According to PET-OMAD-S (machine-learned potential), CoSbS (P213) (-1.5% uniaxial strain along [001], other dimensions held) has an energy difference ΔE with respect to the unstrained lattice of 3.070 meV atom⁻¹ and a tension-positive uniaxial stress of -4.175 GPa.
According to GGA-PBEsol, ordered Sn0.5Si2.5N4 (R-3m) has a calculated lowest direct bandgap of 2.420 eV.
According to DFT-LDA, ordered Sc0.75Al0.25N (Cm) (with the lattice vectors of Ga3AlN4) has a calculated bandgap energy of 2.9 eV.
At the EAM (force field) level, Fe3Co2Ni (Cmmm) ([010] axis strained uniaxially by -1.5%) (remark: doubtful: it relaxed to a cell whose proportions differ from the given one's by over 8%) shows a volume per atom of 11 Å^3/atom.
According to SCC-DFTB (tight binding), lonsdaleite Si ((0001) in-plane biaxial strain of -0.75%) has a volume per atom of 20 Å^3/atom. As measured, unstrained Si (Fd-3m) has a volume of 20.02 Å³/atom (300 K, diffraction).
According to PBE+D3(BJ), beta-MgCl2 (P-3m1) has a total (electronic + ionic) dielectric constant of 5.
According to MACE-MPA-0 (machine-learned potential), PbGe2SeTe2 (P3m1) (remark: without LO-TO splitting) has a maximum zone-center phonon frequency (no LO-TO splitting) of 178 cm-1.
According to SevenNet-0 (machine-learned potential), Ge2SbScO5 (P3m1) (remark: doubtful: it includes the strain energy of another functional's geometry) has a formation energy per atom of -1.6 eV atom⁻¹.